Simulation summary

K2PtC2 (P-3m1), -2% biaxial strain in the (0001) plane by GLLB-SC (remark: doubtful: the differences between the cells may be largely numerical noise or rounding) => mh* (harmonic average over directions) 0.566 m_e
21R-SiC (No. 160), -0.8% biaxial strain in the (0001) plane by GFN1-xTB (tight binding) => mh* (harmonic average over directions) 1.062 m_e; vs expt.: unstrained SiC (alpha, wurtzite, P63mc): hole mass 1 m_e (300 K)
CuAu-ordered AlInAs2 (P-4m2) by GGA-PBEsol => mh* (harmonic average over directions) 0.110 m_e
Na2CdSe2O6 (No. 166) by PW91 => mh* (harmonic average over directions) 4.227 m_e
Rb2LiVS4 (Fddd), on the lattice of Cs2LiVS4 by GGA-PBE => mh* (harmonic average over directions) 2.401 m_e
AlNO4 (No. 152), +1.5% shear strain between [0001] and [1-100] by r²SCAN (remark: doubtful) => mh* (harmonic average over directions) 6.310 m_e
Cu3VSe2S2 (No. 35) by GGA-PBE => mh* (harmonic average over directions) 0.641 m_e
MgS (No. 186) by GGA-PBE => mh* (harmonic average over directions) 0.774 m_e
WMoSe3Te (P3m1), -2.4% biaxial strain in the (0001) plane by r2SCAN+D3(BJ) => mh* (harmonic average over directions) 1.856 m_e, strain energy Es 17.73 meV/atom, mean in-plane stress (negative in compression) -5.581 GPa
rock salt RbBr (No. 225), -2% uniaxial strain along [001] by PBE+D3(BJ) => mh* (harmonic average over directions) 1.353 m_e, strain energy Es 2.786 meV/atom, σ_uniaxial (tensile > 0) -0.833 GPa
tetragonal CsPbI3 by GGA-PBEsol => mh* (harmonic average over directions) 0.222 m_e
cubic K2Sn2O3, -0.8% biaxial strain in the (111) plane by WC => mh* (harmonic average over directions) 0.175 m_e, strain energy Es 0.542 meV/atom, mean in-plane stress (negative in compression) -0.528 GPa
ZrSSe, two-dimensional (2D) nanosheet, -0.8% biaxial strain in its plane by WC => mh* (harmonic average over directions) 0.188 m_e, strain energy Es 1.749 meV/atom, avg. in-plane σ2D (tension > 0) -0.735 N/m
WMo3Te8 (No. 25) by GGA-PBEsol (remark: doubtful) => mh* (harmonic average over directions) 1.455 m_e
hexagonal La2O3 (P-3m1), -4.5% biaxial strain in the (11-20) plane by GGA-PBEsol (remark: doubtful) => mh* (harmonic average over directions) 1.614 m_e
In2GaAlO6 (No. 8) by optB88-vdW (remark: doubtful) => mh* (harmonic average over directions) 2.561 m_e
TaVO5 (No. 11), +2.4% biaxial strain in the (001) plane, other dimensions held by GGA-PBEsol => mh* (harmonic average over directions) 2.397 m_e, mean in-plane stress (negative in compression) 6.552 GPa
In4AlPAs4 (No. 8), -3% biaxial strain in the (010) plane, other dimensions held by GGA-PBEsol => mh* (harmonic average over directions) 0.092 m_e, strain energy Es 22.99 meV/atom, mean in-plane stress (negative in compression) -4.906 GPa
wurtzite CdTe (No. 186), -2% biaxial strain in the (0001) plane by LDA => mh* (harmonic average over directions) 0.161 m_e, strain energy Es 6.583 meV/atom, mean in-plane stress (negative in compression) -1.604 GPa; vs expt.: unstrained CdTe (F-43m): hole mass 0.72 mₑ (of the heavy hole)
SnGeTi2O8 (P3), at 3 GPa by LDA => mh* (harmonic average over directions) 2.776 m_e
In2Al3BN6 (No. 8) by r²SCAN (remark: doubtful) => mh* (harmonic average over directions) 1.042 m_e
CsLiClBr (No. 160) by GGA-PBE => mh* (harmonic average over directions) 1.478 m_e
Na2SnCl6 (No. 225) by TPSS (remark: doubtful) => mh* (harmonic average over directions) 1.557 m_e
SnBeS2 (No. 8) by r2SCAN+rVV10 => mh* (harmonic average over directions) 0.467 m_e
Sn3SiO8 (No. 148) by GGA-PBE (remark: doubtful: the k-points may have missed a band edge, or a crossing of bands) => mh* (harmonic average over directions) 3.273 m_e
Cd6S5Se (P3m1) by r²SCAN => mh* (harmonic average over directions) 0.450 m_e
InAl3N4 (No. 8), on the lattice of GaAl3N4 by GGA-PBEsol => mh* (harmonic average over directions) 0.695 m_e
TiSiC2 (P63mc), -0.8% biaxial strain in the (11-20) plane by SCAN (remark: doubtful) => mh* (harmonic average over directions) 1.487 m_e
GeSiO4 (No. 109), on the lattice of SnSiO4 by optB88-vdW => mh* (harmonic average over directions) 1.503 m_e
SnGe3Se3Te (Pm) by rVV10 => mh* (harmonic average over directions) 0.352 m_e
ScCu2GaO4 (No. 149), +3% biaxial strain in the (0001) plane, other dimensions held by GGA-PBEsol => mh* (harmonic average over directions) 2.924 m_e, strain energy Es 17.58 meV/atom, mean in-plane stress (negative in compression) 7.837 GPa
KI (Fm-3m) by r²SCAN => mh* (harmonic average over directions) 1.105 m_e, melting point 864.5 K; vs expt.: melting point 681 °C (NaCl structure)